Computed values

* rhombohedral SbTlF6 (space group R-3): TPSSh (remark: doubtful: it relaxed to a cell whose proportions differ from the given one's by over 8%) theoretical band gap 5.09 eV
* rhombohedral Li2SiTeO6 (space group R3): DD-RSH-CAM+SOC theoretical band gap 7.82 eV
* monoclinic ZnSiPSb (space group Cc), -0.75% biaxial strain parallel to (001): HISS+SOC theoretical band gap 1.69 eV
* hexagonal boron nitride (space group P-6m2), at p = 4.5 GPa: DFT-HSE06 theoretical band gap 5.60 eV; vs measured: BN (P-6m2) at ambient pressure: optical gap 6.04 eV (deep-UV cryogenic micro-photoluminescence of the exciton)
* hexagonal iron diboride (space group P6/mmm), lattice parameters set to MoB2 values: DFT-PBEsol theoretical band gap 0.00 eV
* monoclinic Zn4SSeTe2 (space group Cm), uniaxially strained by +3% along [010], zero transverse strain: DFT-PBEsol theoretical band gap 0.31 eV
* orthorhombic ZrRhPdAu (space group Pmmm), uniaxial [010] strain of -1.6%: SOGGA theoretical band gap 0.00 eV
* PtS2 (space group P63mc): DFT-HSE06 theoretical band gap 1.56 eV; vs measured: PtS2 (P-3m1): band gap 0.95 eV (layer-type structure)